When a 2D sheet of S2 Se2 Sn1 Zr1 is calculated with PBEsol, the highest zone-centre vibration of the computed cell is 315.1 cm⁻¹.

We ran PBEsol on the point defect Nᵢ× in Co1 Pd1 in R3̄m (simulation box of 32 atoms) and found that its largest shift of a host atom is 0.138 Å.

When Ag3 Cd2 Li1 in P3̄m1 is calculated with PBEsol, the bulk modulus is 83 GPa.

Measurements on HfO2 (phase not stated) find an electron affinity of 2.7 eV. We ran PBE+rVV10L on the t-hafnium oxide(100) surface (t_film = 5.4 Å) and found that its electron affinity is 2.3 eV.

When the ordered Hf₀.₅Zr₀.₅O₂(010) surface in P2₁/m (t_film = 7.1 Å) is calculated with PBEsol, the electron affinity is 2.4 eV.

We ran PBEsol on the Al1 As1 Ga1 N1(112̄0) surface in R3m (t_film = 7.0 Å) and found that its surface energy is 0.2 J/m2.

When BN (hexagonal, P63/mmc) is measured, the band gap is 5.9 eV (monolayer, 298 K, approximate value). We ran HSE03 on a 2D sheet of BN (boron nitride) in Fmm2 (4 layers thick) and found that its theoretical band gap is 4.8 eV.

We ran SevenNet-0+D3(BJ) (machine-learned potential) on Al2 Ga3 In1 N6 in P31m and found that its bulk modulus is 183 GPa.

We ran LDA on CdMg3O4 in Pm and found that its theoretical widest gap near the Fermi level is 1.570 eV and its theoretical gap between filled and empty levels is 1.570 eV.

We ran PBEsol on the Li1 Mg7(112̄0) surface in P6̄m2 (t_film = 4.8 Å) and found that its work function is 3.5 eV.

We ran LDA on a 2D sheet of Hf1 Pt1 Se4 (remark: doubtful: it includes the strain energy of another functional's geometry) and found that its formation energy is -0.8 eV/atom.

We ran LDA on a (111) slab of Ti (titanium) in Fm3̄m (t_film = 19.0 Å) and found that its density of states within about 0.2 eV of the Fermi level is 1.837 states/eV per atom.

When the (11-20) surface of Al3As2Sb in P3m1 (4.1 Å film) is calculated with PBE (remark: doubtful: it includes the strain energy of another functional's geometry), the surface energy is 0.5 J/m2.

As measured, InN (P63mc) has a band gap of 0.7 eV (300 K, direct). We ran r2SCAN on rock-salt InN in Fm-3m and found that its theoretical band gap is 0.4 eV.

We ran HSE06@PBE on the Ag1 F1 Se1 Sr1(100) surface in P4/nmm (t_film = 8.4 Å) and found that its electron affinity is 2.7 eV.

When ordered Sn₀.₅Ge₀.₅S₂ in P2/m is calculated with PET-MAD-S 1.6+D3(BJ) (machine-learned potential), the bulk modulus is 42 GPa.

When B8 Mn1 V1 in P2/m is calculated with PBE (remark: doubtful), the density of states within about 0.2 eV of the Fermi level is 0.158 states/eV per atom.

When the ordered PdGe₀.₅Si₀.₅(100) surface in Pmn2₁ (t_film = 3.4 Å) is calculated with PBEsol, the density of states within about 0.2 eV of the Fermi level is 0.416 states/eV per atom.

We ran LDA on a sheet of SnGeS2Se2 in Cm (2 layers) and found that its ionization energy is 6.0 eV.

We ran r2SCAN on the point defect V(In)× (site 2 of 5) in Al1 As6 In5 in P1 (simulation box of 36 atoms) and found that its theoretical widest gap near the Fermi level is 0.488 eV and its theoretical gap between filled and empty levels is 0.000 eV.

When a neutral Si vacancy in WSiC2 in P63mc (32-atom cell) is calculated with PBEsol, the density of states within about 0.4 eV of the Fermi level is 0.365 states/eV per atom.

We ran PBE on a neutral Ga interstitial in Ga4PAs3 in Pmm2 (32-atom cell, from the pure elements) (remark: doubtful: it includes the strain energy of another functional's geometry) and found that its formation energy is 3.4 eV.

In the lab, AlN (P63mc) shows a band gap of 6.2 eV (2H, direct). We ran HSE03 on AlN (aluminum nitride) and found that its theoretical band gap is 5.2 eV.

When Al1 As2 Ga3 P2 in R3m is calculated with PBEsol, the lattice constant a is 3.926 Å, the lattice constant c is 38.51 Å, the density is 4.341 g/cm³, the mean distance to the nearest neighbour is 2.385 Å and the shortest distance between two atoms is 2.352 Å.

When a slab model of the (110) surface of Al1 Cu1 (thickness ~8 Å, Ni replacing the outermost Al atoms) is calculated with PBEsol, the theoretical band gap is 0.0 eV.

As measured, bulk In (I4/mmm) has a band gap of 0 eV (a metal, no gap). We ran PBE on a (0001) slab of In (indium) in R3̄m (t_film = 5.7 Å) and found that its theoretical band gap is 0.0 eV.

We ran PBE on a 2D sheet of CrSiTe₃ (chromium silicon telluride) in R3̄ (1-layer-thick film) and found that its ionization energy is 4.9 eV.

We ran HSEsol on the point defect Teᵢ× in Hg1 S1 Te1 Zn1 in R3m (simulation box of 28 atoms) and found that its theoretical widest gap near the Fermi level is 0.875 eV and its theoretical gap between filled and empty levels is 0.875 eV.

We ran MACE-MPA-0 (machine-learned potential) on the Cu3 Ni2(001) surface in C2/m (t_film = 8.0 Å) and found that its surface energy is 2.2 J/m2.

We ran MEAM (force field) on the Mo1 Pt2(001) surface in Immm (t_film = 12.5 Å) and found that its surface energy is 2.7 J/m2.

When GeSiCSn in P63mc is calculated with PBEsol, the density of states within about 0.4 eV of the Fermi level is 0.092 states/eV per atom.

In the lab, PbSe (Fm-3m) shows a volume of 28.67 Å³/atom (298 K, diffraction). When rocksalt lead selenide is calculated with r2SCAN, the volume is 30 Å³/atom.